Within rVV10, Pt₂SSe₃ (Cm, #8) is found to have a volume of 21.2 Å³ per atom.
Within r2SCAN+SOC, Sc₂TeS (R3m, #160) is found to have a volume of 21.1 Å³ per atom.
Within HSE06 hybrid DFT, CaGd₂InS (P4/mmm, #123) (remark: not the ground state) is found to have a bulk modulus of 55 GPa.
Cd₄Hg₂Se₂TeS₃ (C2, #5) (P = 2 GPa) was studied in HSE06 hybrid DFT, where its longest distance from Cd to its first shell of neighbours equals 2.765 Å and its change in volume equals -3.490 %.
Within r2SCAN meta-GGA, Rb₂TeO₂F₄ (C2/m, #12) is found to have a mean distance from O to its nearest neighbour of 1.802 Å.
Zr₂PtPdSi₂ (P6̄m2, #187) was studied in mBEEF (remark: doubtful: it relaxed to a cell whose proportions differ from the given one's by over 8%), where its calculated band gap equals 0.00 eV.
Within GLLB-SC, HfSnSSe₃ (P3m1, #156) (P = 1 GPa) is found to have a calculated smallest direct gap of 1.866 eV.
Within N12, KLiO (Cmce) (+1.5% shear strain between [100] and [010]) is found to have a calculated smallest direct gap of 2.725 eV.
Within PBE0, CsCl-type potassium hydride (Pm3̄m, #221) (-2.4% biaxial strain parallel to (001)) is found to have an energy relative to the unstrained cell of 3.878 meV/atom and a mean in-plane stress, positive in tension of -1.400 GPa.
Experiment gives CaTe (Fm-3m) an optical gap of 4.1 eV. Within DD-RSH-CAM, CaTe (Pmmn) is found to have a calculated band gap of 4.42 eV.
Within DFT (PBEsol), MnIr7 (Fm-3m) (remark: not the ground state) is found to have a net magnetic moment of 0.26 μB per atom.
HfWSn (I4/mmm, #139) was studied in BLYP, where its density of states within about 0.2 eV of the Fermi level equals 0.757 states/eV per atom.
Within DFT (PBEsol), TaVWSi₆ (Fmm2, #42) is found to have a lowest optical phonon at the zone centre (negative if imaginary) of 120.5 cm⁻¹, an electron-phonon coupling constant λ of 0.213 and an electrons' mean free path at 300 K of 12.82 nm.
Within mBEEF, Nb₄Pd (C2/m, #12) is found to have a volume of 16.9 Å³ per atom.
BiIn₂SbTe₆ (Pm, #6) (-3% biaxial strain parallel to (001)) was studied in DFT-LDA, where its density of states within about 0.2 eV of the Fermi level equals 0.115 states/eV per atom.
Sc₆WO₁₂ (R3̄, #148) was studied in DFT (PBEsol) (remark: without LO-TO splitting), where its highest zone-center phonon frequency equals 824 cm⁻¹.
V₂CuAl (I4/mmm, #139) was studied in MS-B86bl, where its density of states within about 0.2 eV of the Fermi level equals 0.692 states/eV per atom and its mean Fermi velocity equals 3.594 10⁵ m/s.
Measurements on FePt2Cu (P4/mmm) find a density of 15.21 g/cm³ (tulameenite) and a = 3.891, c = 3.577 Å (X-ray diffraction). Within r2SCAN meta-GGA, tulameenite (FePt₂Cu) is found to have a density of 15.46 g/cm³, a mean distance to the nearest neighbour of 2.650 Å, a lattice constant a of 2.764 Å, a lattice constant c of 7.165 Å and a mean distance from the Cu site to its 12 nearest neighbours of 2.691 Å.
Within GFN1-xTB (tight binding), Ga₅PAs₃Sb (R3m, #160) (remark: without LO-TO splitting) is found to have a highest zone-center phonon frequency of 313 cm⁻¹.
FeCo₄Mn (P6/mmm, #191) (uniaxial strain ∥ [0001]: -1.2%) was studied in PBEsol+DMFT, where its largest lasting moment of a d shell in the paramagnet equals 1.508 μB, its largest instantaneous moment of a d shell equals 2.574 μB and its mass enhancement of the quasiparticles equals 2.062.
Within HSE06 hybrid DFT, SrSeO4 (I41/a) (-2.25% biaxial strain in the (001) plane, other dimensions held) is found to have a calculated band gap of 6.04 eV.
Within DFT (PBEsol), Rb₂AuH₅ (I4mm, #107) (+3.6% biaxial strain parallel to (001)) is found to have a lowest optical phonon at the zone centre (negative if imaginary) of 57.63 cm⁻¹.
Within DFT (PBEsol), Mg₄IrCuGe₂ (P6̄m2, #187) is found to have a density of states within about 0.2 eV of the Fermi level of 0.271 states/eV per atom, a shear modulus (Hill average) of 49.47 GPa, a Young's modulus (Hill average) of 124.7 GPa, an elastic constant C11 of 183.7 GPa, an elastic constant C12 of 96.61 GPa and an elastic constant C13 of 28.82 GPa.
Within HSE06 hybrid DFT, In3Al2AsSb4 (R3m) is found to have a calculated smallest direct gap of 0.328 eV.
Within PET-OMat-S (machine-learned potential), La₂Ag₃Al (Cm, #8) is found to have a formation energy of -0.36 eV per atom.
Ca₃GeO₅ (P4̄3m, #215) was studied in TM, where its formation energy equals -2.64 eV per atom.
InGaSSe (R3m, #160) (-1% biaxial strain parallel to (0001)) was studied in HSEsol, where its calculated smallest direct gap equals 1.606 eV.
As measured, Li2ZnSiS4 (orthorhombic) has a band gap of 3.9 eV. Within r2SCAN meta-GGA, Li2ZnSiS4 (Pmn21) is found to have a calculated band gap of 3.41 eV.
Experiment gives unstrained GeS (Pnma) a band gap of 1.6 eV. orthorhombic GeS (Pnma) (-0.8% uniaxial strain along [001]) was studied in r2SCANh, where its calculated band gap equals 1.82 eV.
Zn₃Hg₃Se₅Te (P3m1, #156) was studied in PET-OMAD-S (machine-learned potential), where its shear modulus (Hill average) equals 18.24 GPa, its Young's modulus (Hill average) equals 48.96 GPa, its elastic constant C11 equals 74.78 GPa, its elastic constant C12 equals 36.33 GPa, its elastic constant C13 equals 37.26 GPa and its elastic constant C33 equals 98.02 GPa.
Within BEEF-vdW, L12 TiRh₃ (uniaxial strain ∥ [111]: +1.5%) (remark: without LO-TO splitting) is found to have a highest zone-center phonon frequency of 219 cm⁻¹.
Within MS-PBEl, Sr₂CuO₄ (I4/mmm, #139) is found to have a formation energy of -1.77 eV per atom.